At the HSE06 level, ordered W0.5Mo2.5CrN4 (Cm) shows a theoretical band gap of 0.0 eV.

According to PBE+D3(BJ), PdS2 (Pbca) has a lattice parameter a of 5.521 Å, a b of 5.586 Å, a c of 7.082 Å, a calculated density of 5.186 g/cm^3, a mean nearest-neighbour distance of 2.170 Å and a minimum first-shell distance around S of 2.086 Å. When it is measured, a = 5.46, b = 5.541, c = 7.531 Å (powder, on the paper's own axes) and the density is 4.75 g/cm³.

At the LDA level, KGaF4 (I-4m2) shows a CBM effective mass of 0.64 m0.

According to PBEsol, PtNi3Ge2Si2 (Pm) (+1% uniaxial strain along [001]) has a density of states within about 0.2 eV of the Fermi energy of 0.309 states/eV per atom, an E_strain of 0.509 meV per atom and an axial stress under uniaxial loading (tensile positive) of 1.288 GPa.